DFT results

PBEsol predicts that monoclinic ordered Zr$_{0.5}$Ti$_{0.5}$PdSi$_2$ (Pm) has an E$_{form}$ of -0.58 eV/atom.

PW91 gives tetragonal SrPbZr$_2$O$_6$ (P4/mmm) a calculated band gap E$_g$ of 2.98 eV.

PBEsol predicts that monoclinic Ni$_3$Sn$_2$Sb$_2$ (Cm) (-1.6% biaxial strain in the (001) plane) has a maximum first-shell bond length around nickel of 2.818 Å and a (001) out-of-plane strain of 1.633 %.

PBEsol predicts that AgCuIn (Cm) (+3% biaxial strain in the (001) plane) has a density of electronic states g(E) within roughly 0.4 eV on either side of the Fermi level of 0.249 states/eV per atom and a ⟨σ$_∥$⟩ (tension positive) of 1.324 GPa.

LAK gives a two-dimensional (2D) nanosheet of GeS$_2$ a m$_e$* of 0.31 m0.

PBEsol predicts that trigonal ordered MgSe$_{0.75}$Te$_{0.25}$ (P3m1) has a static dielectric constant κ of 7.6.

PBE gives Mo2CrB2 (P4/mbm) a magnetic moment of 0.00 μB/atom.

PBEsol predicts that monoclinic Ti$_3$VO$_8$ (C2/m) has a d$_{min}$(Ti–first shell) of 1.930 Å and a maximum first-shell bond length around titanium of 1.983 Å.

GFN1-xTB (tight binding) predicts that hexagonal PbTe (P6$_3$/mmc) has an energy relative to the rock-salt phase of 137.7 meV atom⁻¹.

GFN1-xTB (tight binding) predicts that rhombohedral Al$_4$NP$_2$As (R3m) has a bulk modulus of 71 GPa.

r2SCAN gives orthorhombic SiC$_3$ (Pmm2) (at 2 GPa) a density of electronic states g(E) within roughly 0.2 eV on either side of the Fermi level of 0.046 states/eV per atom.

PBE+U gives orthorhombic La$_2$FeO$_4$ (Cmce) an E$_{form}$ of -3.13 eV/atom.

PBE gives Cu3VSe2S2 (Cmm2) (+2.4% biaxial strain in the (010) plane) a m$_e$* of 1.66 m0.

PBEsol predicts that beta-Ge$_3$N$_4$ (+0.75% uniaxial strain along [1-100]) has a strain energy of 0.438 meV atom⁻¹ and a uniaxial stress (+ tensile, − compressive) of 1.589 GPa.

MACE-MPA-0 (machine-learned potential) gives rutile-type IrO$_2$ (-1% uniaxial strain along [001]) a volume per atom of 11.1 Å³/atom. When unstrained IrO2 (P42/mnm) is measured, the volume is 10.68 Å³/atom (diffraction).

r2SCAN predicts that tetragonal Ti$_2$AlCu (P4mm) (on the lattice of Ti2CoCu) has a density of electronic states g(E) within roughly 0.2 eV on either side of the Fermi level of 0.786 states/eV per atom and a mean carrier speed at the Fermi energy of 2.959 10⁵ m/s.

r2SCAN predicts that hexagonal Ta$_3$Sn (P6$_3$/mmc) has a calculated band gap E$_g$ of 0.00 eV. In the lab, Ta3Sn (A15, Pm-3n) shows a band gap of 0 eV (a metal, no gap).

PBE predicts that hexagonal MoAs (P6$_3$/mmc) has a volume per atom of 16.4 Å³/atom.

PBE predicts that orthorhombic CoMnCS (Pmn2$_1$) has a density of electronic states g(E) within roughly 0.2 eV on either side of the Fermi level of 0.606 states/eV per atom.

PBE0@PBE predicts that hexagonal ordered W$_{0.5}$Mo$_{0.5}$Se$_2$ (P$\bar{6}$m2) (-1.5% uniaxial strain along [0001]) has a calculated band gap E$_g$ of 1.76 eV. As measured, W0.5Mo0.5Se2 (monolayer, P63/mmc) has an optical gap of 1.57 eV (monolayer, 300 K, photoluminescence).

PBE predicts that hexagonal Y$_2$ScAlO$_6$ (P$\bar{6}$m2) (+1% biaxial strain in the (0001) plane, other dimensions held) has a strain energy of 2.661 meV atom⁻¹ and a ⟨σ$_∥$⟩ (tension positive) of 3.443 GPa.

r2SCAN predicts that tetragonal Hf$_2$ZrSnSe$_8$ (I$\bar{4}$2m) has a m$_e$* of 0.61 m0.

PBE gives La (Im-3m) (at 2 GPa) a density of electronic states g(E) within roughly 0.2 eV on either side of the Fermi level of 2.650 states/eV per atom and a mean carrier speed at the Fermi energy of 3.266 10⁵ m/s.

HSE06@PBE gives monoclinic AlTaO$_4$ (C2/m) (-0.75% uniaxial strain along [010]) a calculated band gap E$_g$ of 6.07 eV.

PBEsol predicts that trigonal Fe$_3$CoMn$_2$ (P3m1) has a density of electronic states g(E) within roughly 0.2 eV on either side of the Fermi level of 1.334 states/eV per atom.

PBE predicts that hexagonal Mg$_3$FeAl$_9$Si$_5$ (P$\bar{6}$2m) has an E$_{form}$ of -0.12 eV/atom.

PBE predicts that rock-salt YBi (Fm$\bar{3}$m) has an elastic constant C$_{44}$ of 19.73 GPa, a Poisson's ratio ν$_H$ in the Hill approximation of 0.261, an aggregate compressional wave velocity V$_P$ of 3.508 km/s, a transverse acoustic velocity v$_T$ in polycrystalline form of 1.995 km/s and a θ$_D$^el of 207.6 K.

PBEsol gives monoclinic MnVAs$_2$Br$_2$ (Pm) a largest on-site spin moment of 2.951 μB.

PBE+D3(BJ) predicts that CuBr-IV (+1.5% biaxial strain in the (001) plane) (remark: doubtful: the cell may not be fully relaxed) has a static dielectric constant κ of 11.2. Experimentally, unstrained CuBr (γ, F-43m) has a static permittivity of 7.9 (298 K).

PBE+D3(BJ) gives orthorhombic AlBNAs (Pmm2) (on the lattice of AlBNP) a mean distance to the closest neighbouring atom of 1.664 Å and an average As-site bond length (first coordination sphere) of 1.929 Å.

PBEsol predicts that orthorhombic NiFe (Fmmm) has a density of electronic states g(E) within roughly 0.2 eV on either side of the Fermi level of 0.899 states/eV per atom, a degree of spin polarisation around E$_F$ of -48.73 % and a largest on-site spin moment of 2.586 μB. In experiments on Fe0.5Ni0.5 (alloy, Fm-3m), the ordered moment is 2.6 μB (for Fe, neutron diffraction and magnetometry).

MACE-MPA-0 (machine-learned potential) gives hexagonal Cs$_2$Zn$_3$N$_2$Se (P6/mmm) (remark: without LO-TO splitting) a highest Γ-point phonon frequency of 678 1/cm.